First-principles data

- (010)-oriented Sc2TiSiO7 surface in Cm, monoclinic, 13.0 Å film: WC electron affinity (EA) 2.44 eV
- VCrBr5Cl, two-dimensional (2D) nanosheet: GGA-PBEsol (remark: doubtful) electron affinity (EA) 5.49 eV
- (11-20)-oriented In3NP2 surface in P3m1, trigonal, 5.9 Å film: HSE electron affinity (EA) 4.24 eV
- sphalerite (ZnS), (110) surface plane, 9.5 Å film: DFT-LDA electron affinity (EA) 4.00 eV; vs measured: electron affinity 3.8 eV ((110) face, photoemission ionisation energy minus band gap)
- CsBiF6, film, in (11-20) orientation,, about 8 Å thick, with H for the outermost F: GGA-PBEsol electron affinity (EA) 4.36 eV
- (100)-oriented HfTiO4 surface in I-4m2, tetragonal, 7.7 Å film: GGA-PBE electron affinity (EA) 3.68 eV
- Hf2SnS5O, two-dimensional (2D) nanosheet: GGA-PBEsol (remark: doubtful) electron affinity (EA) 5.15 eV
- (11-20)-oriented CsBrF6 surface in R-3, rhombohedral, 4.0 Å film: PBE+D3 electron affinity (EA) 4.36 eV
- Sn2SeTe in P21/m, monoclinic, two-dimensional (2D) nanosheet, 2 layers: DFT-LDA electron affinity (EA) 3.73 eV
- (100)-oriented In3P2Sb surface in Imm2, orthorhombic, 8.6 Å film: GGA-PBE electron affinity (EA) 3.86 eV
- (010)-oriented LiSbSe2 surface in P21/m, monoclinic, 11.5 Å film: revPBE+D3(BJ) electron affinity (EA) 4.33 eV
- (11-20)-oriented GaAl3P3As surface in R3m, rhombohedral, 3.9 Å film: GGA-PBEsol electron affinity (EA) 3.84 eV
- (11-20)-oriented Al2CTe surface in R3m, rhombohedral, 7.2 Å film: DFT-LDA electron affinity (EA) 3.95 eV
- (11-20)-oriented MgZn2Te3 surface in P3m1, trigonal, 4.4 Å film: GGA-PBEsol electron affinity (EA) 3.04 eV
- TlGa3Ge4Te4 in Cm, monoclinic, two-dimensional (2D) nanosheet, 2 layers: PBEsol+D3 (remark: doubtful) electron affinity (EA) 4.29 eV
- (110)-oriented zinc-blende CdO surface, 7.2 Å film: rSCAN electron affinity (EA) 5.07 eV